{"compound": "C6H6", "space_group": "Pbca", "system": "+2.25% biaxial strain in the (010) plane, other dimensions held", "method": "non-SCC DFTB+LJ (tight binding)", "computed band gap [eV]": 5.5, "lab value": "unstrained C6H6 (Pbca): band gap = 7.6 eV (lower end of the quoted range of measured gaps)"}
{"compound": "Eu₂Zn₂GeSn", "space_group": "P6̄m2", "method": "GGA-PBEsol", "remark": "doubtful", "density of states within about 0.2 eV of the Fermi level [states/eV per atom]": 1.311}
{"compound": "lithium gallium carbide (LiGaC)", "space_group": "P6₃/mmc", "method": "GGA-PBEsol", "electron effective mass [m_e]": 0.26}
{"compound": "W-Co-Ir compound W₂CoIr", "space_group": "Pmma", "system": "(010)-plane biaxial strain: -1.5%", "method": "r²SCAN", "volume [Å³/atom]": 14}
{"compound": "Co-Pt-Ni-Ag compound CoPtNi₂Ag₄", "space_group": "I4mm", "method": "HISS", "remark": "doubtful", "volume [Å³/atom]": 16}
{"compound": "V-W-Cr compound V₅W₂Cr", "space_group": "I4/mmm", "system": "at 6 GPa", "method": "r²SCAN", "lattice constant a [Å]": 4.237, "lattice constant c [Å]": 11.86, "density [g/cm³]": 10.52, "mean distance to the nearest neighbour [Å]": 2.567, "shortest distance from V to its first shell of neighbours [Å]": 2.551, "longest distance from V to its first shell of neighbours [Å]": 3.086}
{"compound": "Ca-Zn-Ga compound Ca₃Zn₂Ga", "space_group": "P3̄m1", "system": "+1% (101̄0) biaxial strain, out-of-plane dimension fixed", "method": "GGA-PBEsol", "density of states within about 0.4 eV of the Fermi level [states/eV per atom]": 0.574, "energy relative to the unstrained cell [meV/atom]": 1.036, "mean in-plane stress, positive in tension [GPa]": 0.926}
{"compound": "IrGa", "space_group": "Pnma", "system": "on the lattice of IrSi", "method": "r²SCAN", "mean distance to the nearest neighbour [Å]": 2.463, "mean distance from the Ga site to its 8 nearest neighbours [Å]": 2.533}
{"compound": "Co-Ni-Cu compound CoNi₅Cu₄", "space_group": "P4/mmm", "method": "SCAN+rVV10", "remark": "doubtful", "spin polarisation near the Fermi level [%]": -48.71}
{"compound": "C₈H₆Br₄", "space_group": "P1̄", "system": "at 6 GPa", "method": "DD-RSH-CAM+SOC", "computed band gap [eV]": 4.7}
{"compound": "Ir-Pt-Ni-Al compound IrPtNi₄Al₆", "space_group": "I4mm", "method": "PET-OMat-S (machine-learned potential)", "remark": "without LO-TO splitting", "highest zone-center phonon [cm-1]": 353}
{"compound": "delafossite YCuO₂", "space_group": "R3̄m", "system": "(0001)-plane biaxial strain: +3%", "method": "AM05", "computed band gap [eV]": 2.5, "lab value": "unstrained YCuO2 (phase not stated): optical gap = 3.5 eV"}
{"compound": "lithia", "space_group": "Pnma", "system": "+0.75% uniaxial deformation along [001]", "method": "HSE", "remark": "doubtful", "hole mass (harmonic mean over directions) [m_e]": 1.442}
{"compound": "V-Mn compound V₁₁Mn", "space_group": "Immm", "method": "HSE", "remark": "doubtful: it relaxed to a cell whose proportions differ from the given one's by over 8%", "density of states within about 0.4 eV of the Fermi level [states/eV per atom]": 0.848}
{"compound": "zinc aluminum tin nitride (ZnAl₂SnN₄)", "space_group": "Pm", "method": "LDA", "electron effective mass [m_e]": 0.21}
{"compound": "aluminum molybdenum oxide (Al₆MoO₁₂)", "space_group": "R3̄", "method": "r²SCAN", "formation energy [eV/atom]": -3.0}